We ran PBEsol on MnSbS2Br (C2/m) (-2% biaxial strain parallel to (001)) and found that its atomic volume is 21.5 Å³ per atom. Experiment gives unstrained MnSbS2Br (C2/m) a volume of 23.38 Å³/atom (diffraction). We ran r2SCAN on CoW4Nb5 (P4/mmm) (remark: not the ground state; doubtful) and found that its atomic volume is 16.3 Å³ per atom. We ran r2SCAN on triclinic CaGe2O5 and found that its atomic volume is 11.4 Å³ per atom. Experimentally, it has a volume of 11.35 Å³/atom (diffraction). We ran PBEsol on TaHfC2 (R-3m) (-2% biaxial strain parallel to (10-10)) and found that its atomic volume is 11.2 Å³ per atom. We ran PBEsol on Sc4SrPbO8 (P-31m) and found that its atomic volume is 16.3 Å³ per atom. When AgYO2 (P63/mmc) is calculated with LDA, the atomic volume is 15.6 Å³ per atom. When La6In2C (Fm-3m) is calculated with PBEsol, the atomic volume is 28.7 Å³ per atom. When W5MgSe8 (F-43m) is calculated with r2SCAN, the atomic volume is 21.6 Å³ per atom. We ran MACE-MPA-0 (machine-learned potential) on TiZrNi2 (C2/m) (pressurized to 7.5 GPa) and found that its atomic volume is 14.6 Å³ per atom. We ran rVV10 on C2H9N4S4P (Cc) and found that its atomic volume is 12.9 Å³ per atom. When PtV5 (C2/m) is calculated with PBEsol, the atomic volume is 13.2 Å³ per atom. When TaBi2NaO6 (R3) (R3-type order, 29% pairs of dissimilar atoms) is calculated with MACE-MPA-0 (machine-learned potential), the atomic volume is 15.1 Å³ per atom.